Calculated properties

Task: estimate the PBE result for ordered Sn0.75Si0.25C (P-43m) (+0.75% equibiaxial strain in (001)).
Answer: calculated band gap 1.53 eV

Task: estimate the PBE result for V2GeO (Cmmm).
Answer: energy of formation -0.73 eV per atom

Task: estimate the MACE-MPA-0 (machine-learned potential) result for S1 Si1 Zr1 (P4/nmm).
Answer: energy of formation -1.22 eV per atom

Q: What does RPBE give for C1 Ge2 Si2 (Cm) (remark: doubtful: it includes the strain energy of another functional's geometry)?
A: The energy of formation is 0.33 eV per atom.

Task: estimate the PBE result for Ga6 In4 Ni1 Sr2 (I4/mmm).
Answer: lattice constant a 4.529 Å and lattice constant c 28.78 Å

Task: estimate the GW (G0W0 from PBE) result for ordered AlAs0.5Sb0.5 (R3m).
Answer: calculated band gap 1.15 eV

Task: estimate the PBEsol result for Cu2GaAlO4 (P2/m) (on the lattice of Cu2InAlO4) (remark: without LO-TO splitting).
Answer: top optical phonon 656 cm⁻¹

Task: estimate the HSE06 result for Al2 B1 In1 P4 (R3m).
Answer: calculated smallest direct gap 1.053 eV

Task: estimate the PBEsol result for Cu3 O8 Sn5 (P4mm) (-2.25% equibiaxial strain in (001)).
Answer: calculated band gap 0.00 eV

Task: estimate the PBE result for Ni2 Pd1 Sb4 Zn1 (P2/m).
Answer: energy of formation -0.24 eV per atom

Q: What does r2SCAN give for Cs1 Mo2 O8 Sc1 (P-3m1) (+1% [1-100] uniaxial strain) (remark: doubtful)?
A: The hole mass (harmonic mean over directions) is 3.549 m_e.

Task: estimate the PBE result for Ag5 B2 Lu2 Mn1 (P4/mbm).
Answer: volume 16.6 Å³ per atom

Q: What does PBEsol give for CaZrCo4Si4 (C2/m)?
A: The energy of formation is -0.77 eV per atom.

Q: What does PET-OMAD-S (machine-learned potential) give for Ge1 Hf1 N4 Sn2 (Cm)?
A: The volume is 15.2 Å³ per atom.

Experimentally, Na (Im-3m) has a volume of 37.98 Å³/atom (78 K, diffraction).
Task: estimate the PET-OMAD-S (machine-learned potential) result for Na (I4/mmm).
Answer: volume 36.2 Å³ per atom

Q: What does RPBE give for ordered Mg0.5Zn0.5Si0.5Ge0.5O3 (R3) ([0001] axis strained by +1%, remaining dimensions unchanged)?
A: The calculated band gap is 3.47 eV.